Computed values

Formula  Symmetry  Case  observed  Functional  Result
Hf₃Zr₃SiC₂N₃(010)  Cm, monoclinic  15.0 Å thick layer  -  DFT (PBEsol)  calculated electronic band gap 0.00 eV
2H-WS₂  P6₃/mmc, hexagonal  two-dimensional structure, 4 layers thick  WS2 (R3m): ionisation energy = 5.74 eV (film, 1 layer)  DFT-LDA  ionisation energy 5.37 eV
Ag3Cu3Sn2  Pm  neutral Sn-on-Ag antisite (site 1 of 3), 32-atom cell  -  DFT (PBEsol)  density of states within about 0.4 eV of the Fermi energy 0.250 states/eV per atom
HfSnSe₄  P3̄m1, trigonal  -  -  r²SCAN+D3(BJ)  a 3.787 Å; lattice parameter c 12.44 Å